compound, symmetry, system, functional, remark, result, experiment
NaYIn2I6, "R3, No. 146", -, r2SCAN+rVV10, -, formation energy -1.4 eV per atom, -
BCT-ZnO, -, +0.8% uniaxial deformation along [001], r²SCAN, -, volume 12 Å³ per atom, "unstrained ZnO (P63mc): volume = 11.90 Å³/atom (293 K, diffraction)"
Sn4PbTe5, "I4, No. 79", -, MVS, -, calculated band gap 0.4 eV, -
Pd2Cu, "I4/mmm, No. 139", using the Au2Cu cell parameters, LDA, -, density of states within about 0.2 eV of the Fermi level 1.488 states/eV per atom; mean Fermi velocity 2.612 10⁵ m/s, -
LaAg2Al2, "I4/mmm, No. 139", "(110) biaxial strain, ε = -0.75%", r2SCAN+SOC, -, "density of states within about 0.2 eV of the Fermi level 0.543 states/eV per atom; energy relative to the unstrained cell 0.797 meV/atom; mean in-plane stress, positive in tension -0.850 GPa", -
NaCuHgSnSe4, "I-4, No. 82", "(110) biaxial strain, ε = -2.4%", GGA-PBEsol, -, lowest optical phonon at the zone centre (negative if imaginary) 24.48 cm⁻¹, -
ordered GeS0.25Se0.25Te0.5, "R3m, No. 160", -, MS2, -, volume 23 Å³ per atom, -
Fr2PbCl4, "I4/mmm, No. 139", -, HSE06, without LO-TO splitting, highest zone-center phonon 187 cm⁻¹, -
ordered Rb3TeSe0.5S0.5, "P3, No. 143", -, GGA-PBEsol, -, calculated band gap 1.3 eV, -
RhNiCd2, "P4/mmm, No. 123", -, GGA-PBEsol, -, lowest optical phonon at the zone centre (negative if imaginary) 50.83 cm⁻¹, -
In5Al3N8, Cm, -, r²SCAN, -, formation energy -0.6 eV per atom, -
ordered Mg0.5Zn0.5Te, "P-4m2, No. 115", -, HSE06, -, calculated smallest direct gap 2.492 eV, -
AgAuAl2O4, "P-6m2, No. 187", +1% uniaxial deformation along [0001], r²SCAN, -, lowest optical phonon at the zone centre (negative if imaginary) 58.36 cm⁻¹; mean lattice thermal conductivity at 300 K 34.44 W/(m K); lattice thermal conductivity across the c axis at 300 K 39.46 W/(m K); lattice thermal conductivity along the c axis at 300 K 24.40 W/(m K); mean lattice thermal conductivity at 300 K with a single isotope of each element 34.68 W/(m K), -
HfAuMg2, "F-43m, No. 216", -, vdW-DF3-opt2, -, volume 19 Å³ per atom, -
Mo3V, "Cmcm, No. 63", -, r²SCAN, -, phonon-limited resistivity at 300 K 6 μΩ cm, -
SrYAl4, "F-43m, No. 216", -, vdW-DF2, -, density of states within about 0.4 eV of the Fermi level 0.554 states/eV per atom, -
SnSiO4, Cmmm, +3% biaxial strain in the (010) plane, rigid-ion Morse (force field), -, volume 11 Å³ per atom, -
double perovskite Ba2MgWO6, "Fm-3m, No. 225", -, r2SCANh, -, calculated band gap 4.1 eV, -
Hg3ZnSe2Te2, Amm2, -, WC, -, volume 30 Å³ per atom, -
Sc6Sb2PS3, "C2/m, No. 12", -, GGA-PBEsol, -, bulk modulus 89 GPa, -
AlZrIn6, "P4/mmm, No. 123", using the MgZrIn6 cell parameters, LDA, -, density of states within about 0.2 eV of the Fermi level 0.351 states/eV per atom, -
Cu2PdZn4, "I4/mmm, No. 139", -, HSE06, -, volume 15 Å³ per atom, -
LaInAlGe2, "P3m1, No. 156", -, HSE06, -, lowest optical phonon at the zone centre (negative if imaginary) 81.58 cm⁻¹, -
CaLaNi2Si4, "Amm2, No. 38", under an applied pressure of 6 GPa, r²SCAN, -, lowest optical phonon at the zone centre (negative if imaginary) 123.8 cm⁻¹, -